{"formula": "LiCdPO4", "sg": "I-4", "case": "+1.6% biaxial strain in the (110) plane", "xc": "GW (G0W0 from PBE)", "computed energy gap [eV]": 5.4}
{"formula": "monoclinic Au10CdSn", "sg": "No. 5", "case": "+1.5% (001) biaxial strain", "xc": "r2SCAN", "computed energy gap [eV]": 0.0}
{"formula": "rhombohedral GaAlN2", "sg": "No. 166", "case": "in the ScAlN2 lattice", "xc": "r2SCAN", "computed energy gap [eV]": 1.9}
{"formula": "Hf6C5", "sg": "C2/m", "case": "+2.4% biaxial strain in the (001) plane", "xc": "LDA", "computed energy gap [eV]": 0.0}
{"formula": "rhombohedral AgCrSe2", "sg": "No. 160", "case": "-0.5% (0001) biaxial strain", "xc": "PBE0", "computed energy gap [eV]": 1.5, "lab value": "unstrained AgCrSe2 (ordered layered phase, R3m): band gap 0.5 eV (single crystal, optical conductivity from reflectivity)"}
{"formula": "monoclinic SiGe", "sg": "No. 15", "case": "P = 0.5 GPa", "xc": "HSE06@PBE", "computed energy gap [eV]": 1.1, "lab value": "Si0.5Ge0.5 (alloy, amorphous): optical gap 1.43 eV (film, hydrogenated a-Si,Ge:H, about 50 at.% Ge, magnetron sputtered, Tauc plot)"}
{"formula": "KLiSe", "sg": "P4/nmm", "xc": "HSE06", "computed energy gap [eV]": 3.6}
{"formula": "trigonal ZrNb4TaN6", "sg": "No. 156", "xc": "PBEsol", "computed energy gap [eV]": 0.0}
{"formula": "tetragonal BePb4SSe4", "sg": "No. 107", "xc": "rev-vdW-DF2", "computed energy gap [eV]": 0.4}
{"formula": "rhombohedral InGaAs2", "sg": "No. 166", "case": "-0.8% (0001) biaxial strain", "xc": "PBE", "computed energy gap [eV]": 0.0, "lab value": "Ga0.5In0.5As (alloy, F-43m): band gap 0.72 eV (polycrystal, 300 K, direct, n = 5e16 to 2.5e18 cm-3, photoconductivity)"}
{"formula": "orthorhombic InAlPSb", "sg": "No. 25", "xc": "GW (G0W0 from LDA)", "computed energy gap [eV]": 0.5}
{"formula": "tetragonal Fe2Mn3Ni3", "sg": "No. 115", "case": "in the Fe2Pt3Ni3 lattice", "xc": "PBE", "computed energy gap [eV]": 0.0}
{"formula": "trigonal Te", "xc": "r2SCAN", "computed energy gap [eV]": 0.5, "lab value": "band gap 0.34 eV (298 K)"}
{"formula": "orthorhombic Mo2VReS8", "sg": "No. 25", "case": "+3% (010) biaxial strain", "xc": "LDA", "computed energy gap [eV]": 0.0}
{"formula": "rhombohedral ScTaPd2Si2", "sg": "No. 160", "xc": "GW (G0W0 from PBEsol)", "computed energy gap [eV]": 0.9}
{"formula": "NbReSe4", "sg": "P-6m2", "xc": "PBE", "computed energy gap [eV]": 0.0}